Q: What does DFT (PBEsol) give for GeSi₅ [Cm] (-1.2% isotropic strain within the (001) plane)?
A: The average volume per atom is 22 Å³ per atom.

Q: What does DFT (PBEsol) give for PbSnSSe [R3m]?
A: The hole effective mass (harmonic mean over directions) is 0.576 mₑ.

Q: What does MACE-MPA-0 (machine-learned potential) give for cubic SrF2 [Fm-3m] (+1.6% biaxial strain in the (110) plane)?
A: The ΔE vs. the undeformed cell is 3.041 meV per atom and the mean in-plane normal stress in the tension-positive convention is 1.754 GPa.

Task: estimate the PET-OMat-S (machine-learned potential) result for GeSiCSn [Pmm2].
Answer: average volume per atom 19 Å³ per atom

Task: estimate the HSE06@PBE result for zirconium molybdate [P3̄m1].
Answer: calculated band-gap energy 4.9 eV

Q: What does DFT (PBEsol) give for B1 chromium nitride (remark: not the ground state)?
A: The bulk modulus B is 192 GPa.
As measured, CrN (Fm-3m) has a bulk modulus of 257 GPa (powder, 300 K, synchrotron X-ray diffraction in a large-volume press).

Q: What does DFT (PBEsol) give for Cd₃SSe₂ [R3] (+1% isotropic strain within the (0001) plane)?
A: The hole effective mass (harmonic mean over directions) is 0.194 mₑ, the ΔE vs. the undeformed cell is 1.188 meV per atom and the mean in-plane normal stress in the tension-positive convention is 0.842 GPa.

Q: What does MS2 give for Ge₇Si₅ [R3] (remark: doubtful: it includes the strain energy of another functional's geometry)?
A: The ΔEf is 0.0 eV per atom.

Task: estimate the DFT (PBEsol) result for CdHgAsCl [R3m] (pressure: 1 GPa).
Answer: average volume per atom 28 Å³ per atom

Task: estimate the DFT-LDA result for GaSc₂BN₄ [Pmm2] (at the lattice parameters of GaAl₂BN₄).
Answer: calculated band-gap energy 0.0 eV

Q: What does DFT (PBEsol) give for Y₂InGaO₆ [P6̄m2] (+2% isotropic strain within the (0001) plane)?
A: The calculated minimum direct energy gap is 2.657 eV.

Task: estimate the PBE+D3(BJ) result for PbSiS4 [P-4m2].
Answer: bulk modulus B 30 GPa

Q: What does PET-MAD-S 1.6 (machine-learned potential) give for vacancy-ordered double perovskite cesium hexachloroplatinate (uniaxial [111] strain of -0.5%)?
A: The ΔE vs. the undeformed cell is 0.058 meV per atom and the uniaxial stress (tension positive) is -0.108 GPa.

Q: What does SCAN give for KLaTi₂O₆ [P4/mmm]?
A: The calculated minimum direct energy gap is 2.575 eV.

Q: What does DFT (PBEsol) give for FeSi-type RuSi [P213]?
A: The average volume per atom is 13 Å³ per atom.

Q: What does HSE06@PBE give for gahnite (zinc aluminate) (+3% isotropic strain within the (001) plane)?
A: The calculated band-gap energy is 5.4 eV.

Q: What does DFT (PBEsol) give for YSc₂In₂N₅ [R3̄m] (+0.8% isotropic strain within the (0001) plane)?
A: The electron effective mass m* is 0.35 mₑ.

Q: What does SevenNet-l3i5 (machine-learned potential) give for In₃Ga₂AlN₆ [Cm] (pressure: 8 GPa)?
A: The average volume per atom is 13 Å³ per atom.

Q: What does PBEsol+D3(BJ) give for a nanosheet of MoSTe (uniaxial strain of +2% parallel to the shortest primitive vector, no Poisson relaxation)?
A: The calculated band-gap energy is 1.1 eV.

Task: estimate the DFT-LDA result for SnGe₆C [P3m1] (uniaxial [0001] strain of +1%).
Answer: average volume per atom 20 Å³ per atom

Task: estimate the DFT (PBE) result for fcc cobalt.
Answer: stiffness matrix element C11 291.4 GPa, stiffness matrix element C12 187.3 GPa and stiffness matrix element C44 156.6 GPa
Experiment gives it a C11 of 225 GPa (298 K), a C12 of 160 GPa (298 K) and a C44 of 92 GPa (298 K).

Q: What does HSE06@PBE give for CuPt-ordered GaP₀.₅As₀.₅ [R3m] (+0.75% isotropic strain within the (0001) plane)?
A: The calculated band-gap energy is 1.4 eV.
In experiments on unstrained GaP0.5As0.5 (alloy, F-43m), the band gap is 2.05 eV.

Task: estimate the DFT (PBE) result for ordered Hf₀.₅Ti₀.₅O₂ [P3̄m1].
Answer: average volume per atom 27 Å³ per atom

Q: What does PBEsol0 give for cubic gallium arsenide (-3% isotropic strain within the (001) plane)?
A: The calculated minimum direct energy gap is 1.868 eV.
As measured, unstrained GaAs (sphalerite, F-43m) has a band gap of 1.43 eV (at Γ).